First-principles data

MoSeTe (space group C2/m) / PET-MAD-S 1.6 (machine-learned potential) (remark: doubtful: it includes the strain energy of another functional's geometry) / E_form -0.51 eV/atom
AlAs / SevenNet-0+D3(BJ) (machine-learned potential) / V/N 22.7 Å^3/atom [observed: volume = 22.67 Å³/atom (diffraction)]
In2AlPAs2 (space group Cm), (010) surface, 6.3 Å thin film / RPBE+D3 / VBM depth below vacuum 5.12 eV
Hf2ZrCN2 (space group P-3m1), (10-10) surface, 5.6 Å film / PBEsol / work function Φ 3.47 eV
Sn2Cd2SSe3 (space group Pm), gallium substitutional on cadmium (next to 6 Se), 12.5% Ga doping / rev-vdW-DF2 / DOS within ~0.4 eV of E_F 0.174 states/eV per atom
KMgAs (space group P63mc), (11-20) surface, 6.7 Å thin film / PBEsol / VBM depth below vacuum 3.79 eV
TaNbAsP (space group Imm2), (010) surface, 8.5 Å thin film / SevenNet-0 (machine-learned potential) / γ_surf 1.90 J/m^2
PtGe2 (space group Pnnm) / r2SCAN / E_form -0.33 eV/atom